DFT results

Within PET-OMAD-S (machine-learned potential), Ti4B3C (space group Pm-3m) is found to have a lowest optical-branch frequency at the BZ center (negative for an imaginary mode) of 220.6 cm⁻¹.

Within LDA, Pb4Cd2O4BrCl3 (space group P1) (+1.5% biaxial strain in the (010) plane, other dimensions held) is found to have a conduction-band effective mass of 0.46 m_0.

Within PET-OMat-S (machine-learned potential), C$_{2}$Co$_{4}$MnRuSc$_{2}$ (space group #139) is found to have a B$_{0}$ of 192 GPa.

Within PBEsol+SOC, CrH$_{6}$Rb$_{3}$ (space group #225) (remark: doubtful) is found to have a conduction-band effective mass of 0.67 m_0.

RbCuCaS2 (space group Cmme) was studied in AM05, where its theoretical energy gap equals 2.36 eV.

Within rev-vdW-DF2, Ga$_{4}$O$_{12}$ScY$_{3}$ (space group #6) is found to have a conduction-band effective mass of 0.51 m_0.

Within PBEsol, ZrFe4Al8 (space group I4/mmm) (at 5 GPa) is found to have a density of states within about 0.4 eV of the Fermi energy of 0.540 states/eV per atom, a spin polarisation in the vicinity of the Fermi level of -13.72 %, a Voigt–Reuss–Hill shear modulus of 107.9 GPa, a polycrystalline Young's modulus (Hill) of 266.1 GPa, an elastic stiffness constant C$_{11}$ of 347.2 GPa and an elastic stiffness constant C$_{12}$ of 78.36 GPa.

Within SevenNet-l3i5 (machine-learned potential), Hg$_{2}$S$_{3}$TeZn$_{2}$ (space group #8) is found to have a lowest optical-branch frequency at the BZ center (negative for an imaginary mode) of 27.74 cm⁻¹.

tetragonal scheelite bismuth vanadate (space group #88) ((001) biaxial strain, ε$_{∥}$ = +1.6%, ε$_{⊥}$ = 0) was studied in r2SCAN, where its harmonic mean of the directional hole effective masses equals 1.189 m_0, its strain energy E$_{s}$ equals 6.615 meV/atom and its mean in-plane stress σ$_{∥}$ (positive = tensile) equals 5.009 GPa.

Mg$_{2}$Mo$_{4}$NiRh$_{5}$ (space group #139) (biaxial ε$_{∥}$ = +2%, (001) plane) was studied in PET-OMat-S (machine-learned potential), where its strain energy E$_{s}$ equals 9.278 meV/atom and its mean in-plane stress σ$_{∥}$ (positive = tensile) equals 4.934 GPa.

Ga$_{2}$InSe$_{4}$ (space group #111) was studied in PET-OMat-S (machine-learned potential), where its elastic stiffness constant C$_{11}$ equals 36.71 GPa, its elastic stiffness constant C$_{12}$ equals 37.53 GPa, its elastic stiffness constant C$_{13}$ equals 22.07 GPa, its elastic stiffness constant C$_{33}$ equals 37.79 GPa and its elastic stiffness constant C$_{44}$ equals -25.48 GPa.

Within PET-MAD-S 1.6 (machine-learned potential), Al$_{5}$As$_{6}$In$_{2}$Sb (space group #160) is found to have a Voigt–Reuss–Hill shear modulus of 32.61 GPa, a polycrystalline Young's modulus (Hill) of 83.19 GPa, an elastic stiffness constant C$_{11}$ of 108.5 GPa, an elastic stiffness constant C$_{12}$ of 39.50 GPa, an elastic stiffness constant C$_{13}$ of 33.63 GPa and an elastic stiffness constant C$_{33}$ of 125.7 GPa.

Within WC, HfNbSi$_{4}$Ti$_{2}$ (space group #47) (remark: doubtful: it includes the strain energy of another functional's geometry) is found to have a formation energy from the elements of -0.51 eV atom⁻¹.

AuV (space group #123) was studied in PBEsol, where its V/N equals 14.9 Å^3/atom.

Br$_{2}$Cl$_{4}$CsMnRb (space group #119) (same cell size and shape as CsKMnCl$_{4}$Br$_{2}$) was studied in r2SCAN, where its net magnetization equals 0.33 μ_B/atom.

Within PET-MAD-S 1.6 (machine-learned potential), CGe$_{5}$Sn$_{6}$ (space group #156) is found to have a lowest optical-branch frequency at the BZ center (negative for an imaginary mode) of 24.53 cm⁻¹.

MgPtGa (space group I4mm) was studied in r2SCAN, where its density of states within about 0.2 eV of the Fermi energy equals 0.262 states/eV per atom and its average Fermi velocity equals 8.773 10⁵ m/s.

Within HSE06, GaNaO$_{4}$Pb$_{2}$ (space group #121) (same cell size and shape as NaCd$_{2}$GaO$_{4}$) is found to have a theoretical energy gap of 1.57 eV.

As$_{3}$Co$_{10}$Mg$_{2}$P (space group #5) was studied in r2SCAN (remark: doubtful: it relaxed to a cell whose proportions differ from the given one's by over 8%), where its density of states within about 0.4 eV of the Fermi energy equals 0.687 states/eV per atom, its spin polarisation in the vicinity of the Fermi level equals -44.91 % and its largest atomic spin magnetic moment equals 2.141 μB.

Within PBEsol, Co$_{3}$GaTi$_{2}$ (space group #166) is found to have a theoretical energy gap of 0.00 eV.

Within PBEsol, Co7Al (space group Fm-3m) is found to have a formation energy from the elements of -0.07 eV atom⁻¹.

Ca$_{2}$Cu$_{3}$Ge$_{2}$P$_{2}$Pd (space group #5) was studied in PBEsol, where its V/N equals 16.3 Å^3/atom.

BeCdPb$_{2}$Te$_{4}$ (space group #156) was studied in LDA, where its harmonic mean of the directional hole effective masses equals 0.527 m_0.

Within N12, Cs$_{2}$I$_{6}$Po (space group #225) (remark: without LO-TO splitting) is found to have a highest optical phonon frequency at Γ of 134 cm⁻¹.

Within PBEsol, BiPb$_{2}$SbTe$_{5}$ (space group #1) is found to have a formation energy from the elements of -0.20 eV atom⁻¹.

Within HLE17, O$_{6}$TeW (space group #147) (remark: doubtful) is found to have a harmonic mean of the directional hole effective masses of 8.793 m_0.

FeAl2B2 (space group P4/mbm) was studied in MGGAC, where its density of states within about 0.2 eV of the Fermi energy equals 0.297 states/eV per atom, its spin polarisation in the vicinity of the Fermi level equals 32.35 % and its largest atomic spin magnetic moment equals 0.455 μB.

Within PBEsol, Fe3Ge (space group Pm-3m) is found to have a V/N of 11.5 Å^3/atom. As measured, Fe3Ge (P63/mmc) has a volume of 12.21 Å³/atom (diffraction).

BaSrIn2P2 (space group P-3m1) was studied in LDA, where its elastic stiffness constant C$_{44}$ equals 40.45 GPa, its ν$_{VRH}$ equals 0.286, its longitudinal sound velocity v$_{l}$ (polycrystalline) equals 4.042 km s⁻¹, its aggregate shear-wave velocity V$_{S}$ equals 2.212 km s⁻¹ and its elastic Debye temperature θ$_{D}$ equals 242.8 K.

SnGeSe4 (space group P-42c) was studied in PBEsol, where its harmonic mean of the directional hole effective masses equals 0.208 m_0, its Voigt–Reuss–Hill shear modulus equals 9.01 GPa, its polycrystalline Young's modulus (Hill) equals 23.75 GPa, its elastic stiffness constant C$_{11}$ equals 35.01 GPa and its elastic stiffness constant C$_{12}$ equals 6.78 GPa.

xenon (Xe) (space group #69) was studied in rVV10, where its V/N equals 59.8 Å^3/atom.

Within PBEsol, Mo$_{6}$Ti$_{7}$ (space group #166) is found to have a density of states within about 0.4 eV of the Fermi energy of 1.067 states/eV per atom.